Simulation summary

## MoSe₂Te₂W [No. 156]
LDA (VWN) results
computed direct gap E_g,dir: 1.124 eV

## Ga₈SSe₇ [No. 156]
HSE06@PBE results
computed direct gap E_g,dir: 1.501 eV

## HgPbTe₂ [No. 160]
PBE+D3 results
computed direct gap E_g,dir: 0.756 eV

## cubic BaO₃Ti
LDA results
computed direct gap E_g,dir: 1.790 eV
lab value: band gap = 3.41 eV (thermal gap from high-temperature equilibrium conductivity (above 600 C), conductivity minimum vs PO2)

## AlO₃Y [No. 155], at 4 GPa
WC results
computed direct gap E_g,dir: 4.243 eV

## Al₂GaP₃ [No. 156], on the lattice of GaAl2As3
LDA results
computed direct gap E_g,dir: 1.405 eV

## GaInN₂ [No. 156], +2% biaxial strain in the (0001) plane
HSE06@PBE results
computed direct gap E_g,dir: 1.284 eV
lab value: In0.5Ga0.5N (alloy, wurtzite, P63mc): band gap = 1.75 eV (film, 295 K, optical absorption)

## pyrochlore O₇Pb₂Ta₂ [No. 227]
PBE results
computed direct gap E_g,dir: 1.690 eV

## 1T-SnSe2 [P-3m1], -2.25% uniaxial strain along [0001]
LDA (VWN) results
remark: doubtful: the gap is so narrow that the bands may be crossed or inverted
computed direct gap E_g,dir: 0.429 eV
lab value: unstrained SnSe2 (CdI2 type, P-3m1): smallest direct gap = 1.62 eV (single crystal, 300 K, forbidden direct transitions, optical absorption edge)

## tetragonal O₃PbTi [No. 99]
GW (G0W0@PBE) results
computed direct gap E_g,dir: 3.816 eV

## wurtzite SeZn [No. 186]
r2SCAN+rVV10 results
computed direct gap E_g,dir: 1.918 eV
lab value: band gap = 2.8 eV (wurtzite, 0 K, direct)

## Al₂MgO₄ spinel [No. 227], -1.5% biaxial strain in the (001) plane, other dimensions held
HSE06@PBE results
computed direct gap E_g,dir: 7.389 eV